PBEsol+D3(BJ) gives boron monoselenide (P$\bar{3}$m1, trigonal) a mean atomic volume of 15.4 Å^3/atom. r²SCAN+SOC gives ZnCaSi (C2/m, monoclinic) a mean atomic volume of 19.6 Å^3/atom. HSE12s gives CoScHf (Ima2, orthorhombic) a mean atomic volume of 18.2 Å^3/atom. Experimentally, InGd2 (P63/mmc) has a volume of 28.57 Å³/atom (diffraction). SevenNet-l3i5 (machine-learned potential) gives InGd$_{2}$ (P6$_{3}$/mmc, hexagonal) a mean atomic volume of 29.3 Å^3/atom. PBEsol gives normal spinel magnesium orthostannate a mean atomic volume of 11.3 Å^3/atom. rSCAN predicts that TaZn2Sb (I-4m2) has a mean atomic volume of 16.9 Å^3/atom. HSEsol predicts that SrPtCuZn (R3m) has a mean atomic volume of 21.2 Å^3/atom. In the lab, BaAu (Pnma) shows a volume of 32.83 Å³/atom (diffraction). PET-OMat-S (machine-learned potential) gives BaAu (R-3m) a mean atomic volume of 41.5 Å^3/atom. r2SCAN gives Au2CdSiTe4 (I-42m) a mean atomic volume of 30.9 Å^3/atom. Experiment gives unstrained ZnS (10-layer polytype, P63mc) a volume of 19.76 Å³/atom (diffraction). r2SCAN gives zinc monosulfide (P3m1, trigonal) (-0.5% biaxial strain in the (10-10) plane) a mean atomic volume of 19.5 Å^3/atom. r2SCAN predicts that Zn$_{2}$MgTe$_{3}$ (Pmn2$_{1}$, orthorhombic) has a mean atomic volume of 30.2 Å^3/atom. r2SCAN gives Pt$_{2}$Ge$_{2}$TeS (P2$_{1}$, monoclinic) (at 5 GPa) a mean atomic volume of 18.4 Å^3/atom. optPBE-vdW predicts that CdZn3Se3Te (P3m1) has a mean atomic volume of 26.9 Å^3/atom. r²SCAN+D4 predicts that Mg$_{6}$Se$_{5}$S (P$\bar{6}$2m, hexagonal) has a mean atomic volume of 19.8 Å^3/atom. r2SCAN gives MgK$_{2}$SiS$_{4}$ (I$\bar{4}$2m, tetragonal) a mean atomic volume of 23.5 Å^3/atom. r2SCAN predicts that InPtCu$_{2}$ (I4/mmm, tetragonal) has a mean atomic volume of 14.7 Å^3/atom. r2SCAN predicts that InAl2PAs2 (P3m1) (+1% uniaxial strain along [0001]) has a mean atomic volume of 23.9 Å^3/atom. PBEsol predicts that Ga$_{2}$Ag$_{2}$S$_{3}$Te (C2, monoclinic) (+1.5% biaxial strain in the (010) plane) has a mean atomic volume of 23.1 Å^3/atom. PBEsol predicts that ScBiS3 (R3c) (+0.8% uniaxial strain along [1-100]) has a mean atomic volume of 23.3 Å^3/atom. vdW-DF2 gives GaIn$_{2}$Zr (I4/mmm, tetragonal) a mean atomic volume of 23.5 Å^3/atom. r²SCAN+SOC predicts that Al$_{2}$Ag$_{2}$La (I4/mmm, tetragonal) has a mean atomic volume of 21.5 Å^3/atom. Experimentally, ZnSe (F-43m) has a volume of 22.76 Å³/atom (diffraction). PBEsol gives zinc monoselenide (R3m, rhombohedral) a mean atomic volume of 22.4 Å^3/atom. PBEsol predicts that NbTaAsP (Pmm2, orthorhombic) (-3% biaxial strain in the (001) plane) has a mean atomic volume of 15.8 Å^3/atom. r2SCAN predicts that HgPbTe$_{2}$ (Pmn2$_{1}$, orthorhombic) (at 1 GPa) has a mean atomic volume of 32.9 Å^3/atom.